* Ta4Mo3 (I4/mmm), neutral missing Ta atom (8-fold site), 35-atom cell: hybrid DFT (HSE06) density of states within about 0.4 eV of the Fermi energy 0.752 states/eV per atom
* ScNbO4 (C2/m), (110) surface, 3.7 Å film: DFT-PBEsol EA 3.15 eV
* Sr7In3O2 (P2/m), Zn substitutional on In (next to 2 In and 10 Sr), 1 in 6: DFT (r2SCAN) substitutional energy 1.24 eV
* alpha-Cs2CdI4, neutral missing I atom (5-fold site), 28-atom cell, from the pure elements: hybrid DFT (HSE06) (remark: doubtful: it includes the strain energy of another functional's geometry) E_f 2.94 eV
* Ca2Co4Ge3P (P4mm), Ni substitutional on Co (next to 2 Ge and 2 P), 12.5% Ni: DFT (r2SCAN) density of states within about 0.4 eV of the Fermi energy 0.463 states/eV per atom, spin polarization P close to the Fermi level 7.56 %, net spin magnetization integrated over the cell 2.362 μB, maximum atom-resolved spin moment 0.896 μB
* Co4N (Pm-3m), Fe substitutional on Co (12-fold site), 1 in 32: PBEsol+DMFT largest long-lived d-shell local moment in the paramagnetic state 2.870 μB, largest instantaneous d-electron local moment 2.998 μB
* ilmenite CdTiO3: DFT (r2SCAN) photon energy at which the absorption coefficient reaches 10 μm⁻¹ 3.864 eV, 589 nm reflectivity 16.94 %, n(589 nm) 2.399, extinction coefficient at 589 nm 0.000, n(193 nm) 2.137, extinction coefficient at 193 nm 1.155
* TaW4Al6 (Amm2): PET-OMAD-S (machine-learned potential) formation enthalpy 0.01 eV/atom
* Zr5TiNbBi (Amm2): PET-OMat-S (machine-learned potential) (remark: doubtful: it relaxed to a cell whose proportions differ from the given one's by over 8%) S-wave velocity of the polycrystalline material 1.648 km s⁻¹, Debye temperature ΘD from the average sound velocity 198.3 K
* Rh2O3(II)-type Fe2O3(100), 10.3 Å film: DFT-PBEsol computed bandgap energy 0.00 eV [experimental value: bulk Fe2O3 (hematite (corundum type), R-3c): band gap 2.0 eV (literature experiment)]
* Pd2Cu7AlSn2 (Imm2): hybrid DFT (HSE06) density of states within about 0.4 eV of the Fermi energy 0.262 states/eV per atom
* HfAgGe2 (P4/nmm), Al substitutional on Ge (next to 4 Ge and 4 Hf), 1 in 16: DFT-PBEsol substitutional energy 0.12 eV
* CaMg2S3 (P-3m1), (11-20) surface, 9.4 Å film: revTPSS valence band maximum below the vacuum level 4.70 eV
* Pd8Zn2Sb (C2/m), (110) surface, 11.6 Å film: optPBE-vdW density of states within about 0.2 eV of the Fermi energy 0.499 states/eV per atom
* FeCo3(11-20) (R-3m), 4.9 Å film: MEAM (force field) surface energy γ 2.17 J m-2
* TaNb9C5 (P3m1), Si substitutional on C (site 5 of 5), 6.67% Si: r²SCAN+SOC density of states within about 0.4 eV of the Fermi energy 0.420 states/eV per atom
* MgPdGa(010) (Pnma), 4.2 Å film: r²SCAN+SOC WF 4.10 eV
* monteponite (CdO), Er substitutional on Cd, 1 in 16: DFT-PBEsol unit-cell parameter a 4.708 angstrom, average of the 6 shortest interatomic distances from the doping site 2.303 angstrom, ΔV_atom/V_atom 1.115 %
* Y2CF2(11-20) (P-3m1), 10.9 Å film: DFT (r2SCAN) EA 1.65 eV
* AlB2 (P6/mmm), O substituting for B, 6.25% O: r²SCAN+rVV10 density of states within about 0.4 eV of the Fermi energy 0.122 states/eV per atom
* AgSbTe2 (I41/amd): DFT (r2SCAN) (remark: doubtful: the k-mesh, or the interpolation on it, may be too coarse) unit-cell parameter a 8.660 angstrom, c 12.13 angstrom
* Co2PtNi2Al5 (P4/mmm): r²SCAN+rVV10 density of states within about 0.2 eV of the Fermi energy 0.395 states/eV per atom
* B4PAsSb2(11-20) (R3m), 5.2 Å film: vdW-DF2 (remark: doubtful: it includes the strain energy of another functional's geometry) surface energy γ 0.95 J m-2
* Zr3TaS8 (R-3m), 2D form, 2 layers: HSE06+D3(BJ) WF 5.27 eV